GGA-PBEsol run on La1 Lu1 O3 in P3m1 finished: static dielectric constant = 21 [experimental value: La1 Lu1 O3 (perovskite, Pnma): static permittivity = 22 (single crystal)]
GGA-PBEsol run on Be3ZnSe4 in R3m, on the lattice of Be3ZnS4 finished: static dielectric constant = 8
GGA-PBE run on Ba2ZrTiO6 in Fm-3m (remark: doubtful) finished: static dielectric constant = 268
DFT-LDA run on CaZrO3 in P3m1, +2% biaxial strain in the (0001) plane finished: static dielectric constant = 20 [experimental value: unstrained CaZrO3 (orthorhombic perovskite, Pnma): static permittivity = 30]
GGA-PBEsol run on Al1 Li1 S2 in P3m1 finished: static dielectric constant = 8
r²SCAN run on rock-salt MgS in Fm-3m finished: static dielectric constant = 14 [experimental value: static permittivity = 11 (rock salt)]
r²SCAN run on O2 Th1 in Fm-3m, biaxially strained by -1% in the (001) plane finished: static dielectric constant = 20 [experimental value: unstrained O2 Th1 (Fm-3m): static permittivity = 18.6 (bulk material)]
r²SCAN run on Sc2GeSiO7 in Cm finished: static dielectric constant = 11
GGA-PBE run on tausonite (SrTiO3), at 8 gigapascals finished: static dielectric constant = 785 [experimental value: SrTiO3 (Pm-3m) at ambient pressure: static permittivity = 300 (microwave)]
r²SCAN run on antifluorite Li2Te finished: static dielectric constant = 8
GGA-PBEsol run on F12 Ga1 Nb1 Rb4 in P-3m1 finished: static dielectric constant = 7
GGA-PBEsol run on O6 Sn1 Sr2 Zr1 in I4/m finished: static dielectric constant = 26
r²SCAN run on Bi1 K1 Te2 in R-3m, biaxially strained by +0.8% in the (0001) plane finished: static dielectric constant = 37
GGA-PBE run on Al1 Ga1 In1 P3 in Cm, at 2 gigapascals finished: static dielectric constant = 12
GGA-PBE run on Mg3 S1 Se2 in P3m1 finished: static dielectric constant = 7
GGA-PBE run on Ga1 In1 O6 Sc2 in P-3m1, -1.5% [0001] uniaxial strain finished: static dielectric constant = 28
GGA-PBEsol run on B1 ZnO, biaxially strained by +0.8% in the (001) plane finished: static dielectric constant = 28 [experimental value: unstrained ZnO (P63mc): static permittivity = 8.8 (298 K)]
GGA-PBE run on scheelite-type NaO4I finished: static dielectric constant = 9 [experimental value: static permittivity = 6.3 (scheelite structure, polycrystal, 298 K)]
DFT-LDA run on As1 Ba1 Cd1 F1 in P4/nmm (remark: doubtful) finished: static dielectric constant = 18
PBE+D4 run on F2 H1 Na1 in R-3m finished: static dielectric constant = 5
GGA-PBEsol run on Al1 As1, at 1 gigapascals finished: static dielectric constant = 11 [experimental value: Al1 As1 (F-43m) at ambient pressure: static permittivity = 10.06 (300 K, derived from the measured refractive index)]
GGA-PBEsol run on orthorhombic YbH2, -1% [100] uniaxial strain finished: static dielectric constant = 9
GGA-PBEsol run on hexagonal La2O3 finished: static dielectric constant = 26 [experimental value: static permittivity = 30 (approximate)]
PBE+D3(BJ) run on CdI2-type HfS2, biaxially strained by +3% in the (0001) plane finished: static dielectric constant = 31 [experimental value: unstrained HfS2 (CdI2 type, P-3m1): static permittivity = 23.1 (in the basal plane, 298 K, infrared reflectance)]
GGA-PBE run on N8 Sn3 Ti3 in P-6 finished: static dielectric constant = 17
GGA-PBE run on O2 Si1 in I41/amd finished: static dielectric constant = 10 [experimental value: O2 Si1 (amorphous): static permittivity = 3.9 (298 K)]
GGA-PBEsol run on Br1 F1 Pb1 in P4/nmm finished: static dielectric constant = 42
PBE+D3(BJ)-ATM run on SnZrO3 in R3m, -1% biaxial strain in the (0001) plane finished: static dielectric constant = 27
GGA-PBEsol run on CaF2 in Fm-3m, +3% uniaxial strain along [001], other dimensions held finished: static dielectric constant = 9 [experimental value: unstrained CaF2 (Fm-3m): static permittivity = 6.8 (at 100 kHz)]
r²SCAN run on ordered AlP0.5As0.5 in P3m1, biaxially strained by +2% in the (0001) plane finished: static dielectric constant = 10
DFT-LDA run on B1 N1 in F-43m, at 4.5 gigapascals finished: static dielectric constant = 7 [experimental value: B1 N1 (cubic, F-43m) at ambient pressure: static permittivity = 7.1 (300 K, IR reflectivity)]
GGA-PBEsol run on defect chalcopyrite CdIn2Te4, +1.6% uniaxial deformation along [001], cell otherwise fixed (remark: doubtful) finished: static dielectric constant = 13